Within HSEsol, Rb₂TaO₂N [Cmcm] is found to have a computed energy gap of 3.79 eV.
Cs2P3 [Fmmm] was studied in r2SCAN+rVV10, where its E_f equals -0.62 eV per atom.
Ti₂MnSi₆ [C222] was studied in r2SCAN, where its average volume per atom equals 13.3 Å³ per atom.
LiSrF3 [R-3c] was studied in PBE0, where its E_f equals -3.63 eV per atom.
Within r2SCAN+D4, Ir₃Se₂I₅ [P1̄] is found to have an average volume per atom of 28.9 Å³ per atom.
Within r2SCAN+U, Mg₄Ni₂PtO₈ [C2/m] is found to have a maximum local magnetic moment of 1.70 Bohr magnetons, a magnetization of 0.00 T and an energy advantage of parallel spin alignment over the best alternative arrangement of -3.4 meV per magnetic atom.
Within HSE06, CaTa₂S₄ [Pnnm] is found to have a computed minimum vertical gap between the valence and conduction bands of 1.32 eV.
Within PBE, U₂Pt₃Si [P6₃/mmc] is found to have an E_f of -0.72 eV per atom.
ZnAl2Te4 [I-4] was studied in HSE06, where its computed energy gap equals 2.45 eV.
Within r2SCAN, CsKPtP2 [Cmcm] is found to have a ρ of 4.99 g cm⁻³, an energy relative to competing phases of -12 meV atom⁻¹ and an energy of cohesion of 3.49 eV per atom.
Li₂CaSnS₄ [I4̄2m] was studied in r2SCAN, where its average volume per atom equals 21.6 Å³ per atom.
Within PBE, LuGeF₅ [P2₁] is found to have an E_f of -3.17 eV per atom.
Within HSE06, ordered Na₁.₅Li₀.₅SO₄ [P4̄] is found to have an average volume per atom of 15.0 Å³ per atom.
LuHSe [P6̄m2] was studied in HSE06, where its computed minimum vertical gap between the valence and conduction bands equals 2.70 eV.
Within r2SCAN, ZrMnSi [Pnma] is found to have an average volume per atom of 16.2 Å³ per atom.
Fe₂RuSi [F4̄3m] was studied in r2SCAN, where its ρ equals 8.36 g cm⁻³, its energy of cohesion equals 5.39 eV per atom and its density of states at the Fermi energy equals 0.47 per eV per atom.
Within r2SCAN with spin-orbit coupling, AlSiTe₃ [R3̄] is found to have a VBM spin splitting (r2SCAN) of 0.000 meV, a Rashba parameter at the VBM (r2SCAN) of 0.00 eV Å, a CBM spin splitting (r2SCAN) of 0.000 meV, a Rashba coupling strength αR at the bottom of the conduction band in r2SCAN of 0.00 eV Å and a valley splitting energy at the top of the valence band with the r2SCAN meta-GGA of 0.000 meV.
Within HSEsol, CsMg₄P₃ [P4/mmm] is found to have a magnetization M of 0.00 μB/atom.
Ta₂O₅ [I4₁/amd] was studied in r2SCAN, where its magnetization M equals 0.00 μB/atom.
Within PBE, Co₂CrGa Heusler alloy is found to have a maximum local magnetic moment of 1.51 Bohr magnetons, a magnetization of 0.75 T, an abs(P(EF)) of 92 % and an energy advantage of parallel spin alignment over the best alternative arrangement of 64 meV per magnetic atom. Experiment gives it a saturation moment per atom of 0.7525 μB.
Within r2SCAN, RhIrO₄ [P2₁/c] is found to have a ρ of 9.47 g cm⁻³, an energy relative to competing phases of 6 meV atom⁻¹, an energy of cohesion of 4.96 eV per atom and a density of states at the Fermi energy of 0.53 per eV per atom.
Ba2GdRuO6 [Fm-3m] was studied in r2SCAN, where its maximum local magnetic moment equals 6.82 Bohr magnetons and its magnetization equals 0.00 T.
LiNiIn2 [Fm-3m] was studied in the RPA on formation and cohesion (on PBEsol's orbitals) (remark: from fcc In), where its ACFDT-RPA formation energy equals -0.28 eV per atom.
La₄O₄(O₂)F₂ [Cmm2] was studied in r2SCAN, where its ρ equals 5.89 g cm⁻³ and its energy of cohesion equals 6.43 eV per atom.